Computed values

HSE run on CoNi2Bi2S2 [C2/m] finished: theoretical E_gap = 0.00 eV
HSE run on PrNdGeI2 [P3m1] (remark: 4f levels left out) finished: theoretical E_gap = 0.41 eV
HSE run on yttrium(III) telluride [P21/m] finished: theoretical E_gap = 1.38 eV
HSE run on Ba2MgBi2 [Cmc21] finished: theoretical E_gap = 0.95 eV
r²SCAN+rVV10 run on As2Po [P-3m1] finished: theoretical E_gap = 0.00 eV
HSE run on Fr2Mg2S3 [C2/m] finished: theoretical E_gap = 3.12 eV
HSE run on CrPSe3 [P-1] finished: theoretical E_gap = 0.79 eV
r²SCAN+rVV10 run on Cs3MnZr7Cl20 [R-3c] finished: theoretical E_gap = 1.39 eV
r²SCAN run on Ir3Zn8 [C2/m] finished: theoretical E_gap = 0.00 eV
r²SCAN+rVV10 run on FeTaSe4 [P2/m] finished: theoretical E_gap = 0.00 eV
HSE run on KNF6 [R-3m] finished: theoretical E_gap = 4.33 eV
HSE run on NASICON-type AgHf2(PO4)3 finished: theoretical E_gap = 5.77 eV
r²SCAN run on ordered KLi2As0.5P0.5 [Pmm2] finished: theoretical E_gap = 1.30 eV
HSE run on C12H9MnO3S [P21/m] finished: theoretical E_gap = 2.68 eV
HSE run on BaSeF6 [R-3m] finished: theoretical E_gap = 5.45 eV
HSE run on Bi6SnTe10 [R-3m] finished: theoretical E_gap = 0.80 eV
HSE run on Na3BiPu2Se6 [C2/m] finished: theoretical E_gap = 2.67 eV
r²SCAN run on K5Bi2F12 [C2/m] finished: theoretical E_gap = 0.00 eV
HSE run on C10H10O4 [P-1] finished: theoretical E_gap = 4.49 eV
HSE run on LiAgSb2Se4 [P2/m] finished: theoretical E_gap = 0.36 eV
GW (G0W0@r²SCAN) run on KMgBO3 [P213] finished: theoretical E_gap = 7.95 eV
HSE run on NiV(BO3)2 [P-1] finished: theoretical E_gap = 2.85 eV
HSE run on NaSnP [P3m1] finished: theoretical E_gap = 1.14 eV [measured: NaSnP (P63mc): optical gap = 0.95 eV (from a Tauc plot for an indirect gap, at an unstated temperature, by diffuse reflectance)]
HSE run on K3AgCd2Cl9 [P-3m1] finished: theoretical E_gap = 0.00 eV